Computed values

formula, symmetry, case, measured, method, calculated band gap [eV]
KNa2P, Pmmn, "(100) facet, 9.8 Å thick film", -, DFT (PBEsol), 0.26
SrRu2O6, P-31m, "(11-20) surface, 7.9 Å film", "bulk SrRu2O6 (P-31m): band gap = 0.4 eV (single crystal, 10 K, Ru L3 RIXS)", HSEsol, 0.00
MoTa6W, I4/mmm, -, -, DFT (PBEsol), 0.00
Sr2Zn3Al, P-6m2, -, -, hybrid DFT (HSE06), 0.00
Se6SnTaZr, Cm, "nanosheet, 2 ML", -, HSE06+D3(BJ), 0.00
AgMg4Pd5Pt2, C2/m, -, -, HISS, 0.00
CdHgMgS3, -, "(010)-oriented film, thickness ≈ 8 Å, indexed as {100} in the underlying tetragonal cell", -, hybrid DFT (HSE06), 2.52
Ni3Ti5, P4/mmm, "(110) facet, 8.4 Å thick film", -, HISS, 0.00
Ga6Hf10N, P-31m, "(10-11) facet, 8.7 Å thick film", -, hybrid DFT (HSE06), 0.00
Cu2PdTi2Zn2, R-3m, -, -, HISS, 0.00
AlCu2GaTe4, C2, -, "AlCu2GaTe4 (alloy, I-42d): band gap = 1.42 eV (nanostructure)", OFR2, 0.79
Br5K2Sb, C2, "(100) facet, 11.8 Å thick film", -, hybrid DFT (HSE06), 3.11
TiSi2C3, Imm2, "(010) surface, 9.6 Å film", -, optB86b-vdW, 0.26
OSiSr3, Pnma, "(100) facet, 3.5 Å thick film", "OSiSr3 (Pnma): optical gap = 0.84 eV (from a Tauc plot for a direct gap, at room temperature, by diffuse reflectance, on a pressed powder)", hybrid DFT (HSE06), 0.44
Al8Ir2V, Immm, "(001) facet, 11.1 Å thick film", -, hybrid DFT (HSE06), 0.00
AgN2NaO4, Fdd2, "(100) facet, 9.6 Å thick film", -, hybrid DFT (HSE06), 3.75